Calculated properties

When Ti [I4/mmm] is calculated with GFN1-xTB (tight binding), the volume is 18.6 Å³ per atom. Experimentally, Ti (P63/mmc) has a volume of 17.66 Å³/atom (diffraction).
When In2EuAs2 [P63/mmc] is calculated with PBE+U, the volume is 29.0 Å³ per atom. In experiments on it, the volume is 27.42 Å³/atom (90 K, diffraction).
When cubic InN is calculated with PET-OMAD-S (machine-learned potential), the volume is 15.5 Å³ per atom. As measured, InN (P63mc) has a volume of 15.39 Å³/atom (diffraction).
When BiPd [P63/mmc] is calculated with DFT-PBE, the volume is 23.2 Å³ per atom. Measurements on it find a volume of 22.04 Å³/atom (diffraction).